First-principles data

With DFT-PBEsol, we obtain for a (11-20)-oriented slab of ordered Cd0.5Zn0.5Te (about 9 Å thick ({110} on the underlying cubic axes), with S for the outermost Te) an electron affinity (EA) of 4.05 eV. Calculations on a (001)-oriented slab of ScLuO3 (about 12 Å thick (on the ordered crystal's own axes)) with DFT-PBE yield an electron affinity (EA) of 2.11 eV. With DFT (LDA), we obtain for a two-dimensional (2D) nanosheet of ordered SnS0.5Se0.5 (space group Pmc21) (3 layers) (remark: doubtful) an electron affinity (EA) of 4.00 eV. With DFT-r2SCAN, we obtain for a two-dimensional (2D) nanosheet of TiS2 an electron affinity (EA) of 6.04 eV. With DFT (LDA), we obtain for a two-dimensional (2D) nanosheet of ordered Al0.5Ga0.5Cl3 (space group C2) (2 layers) an electron affinity (EA) of 4.40 eV. As measured, PbTe (Fm-3m) has an electron affinity of 4.6 eV (photoemission). With PBE0@PBE, we obtain for B1 PbTe(110) surface (11.6 Å film) an electron affinity (EA) of 3.87 eV. Calculations on the (010) surface of HgZn3S4 (space group Cm) (7.9 Å film) with HSE06@PBE yield an electron affinity (EA) of 3.88 eV. With DFT-PBE, we obtain for a two-dimensional (2D) nanosheet of CrSiTe3 (space group R-3) (3 layers) an electron affinity (EA) of 4.47 eV. With DFT-PBE, we obtain for ordered Sn0.5Ge0.5O2(010) surface (space group P21/c) (9.3 Å film) an electron affinity (EA) of 6.72 eV. Calculations on a two-dimensional (2D) nanosheet of BSb (space group Fmm2) (1 layer) with rev-vdW-DF2 yield an electron affinity (EA) of 4.31 eV. Experiment gives the (110) surface of GaAs (F-43m) an electron affinity of 4.07 eV (single crystal, (110) face, photoelectric threshold minus gap). With PBEsol+D3(BJ), we obtain for the (110) surface of zinc-blende GaAs (space group F-43m) (8.0 Å film) an electron affinity (EA) of 4.05 eV. Experiment gives Ta2O5 (phase not stated) an electron affinity of 3.2 eV. With DFT-PBE, we obtain for Ta2O5(010) surface (space group Pmmn) (13.0 Å film) an electron affinity (EA) of 4.56 eV. Calculations on Sr2TiSnO6(100) surface (space group I4/m) (11.2 Å film) with DFT-PBEsol yield an electron affinity (EA) of 3.60 eV. Calculations on the (100) surface of In2Ga3As5 (space group C2) (18.5 Å film) with HSE06@PBE yield an electron affinity (EA) of 3.65 eV. In experiments on AlN (wurtzite, P63mc), the electron affinity is 1.9 eV (298 K). With PBE+D3, we obtain for wurtzite AlN(10-10) surface (13.5 Å film) an electron affinity (EA) of 2.91 eV. With DFT-PBE, we obtain for ordered In0.5Ga0.5N(010) surface (space group Pmc21) (17.5 Å film) an electron affinity (EA) of 4.35 eV.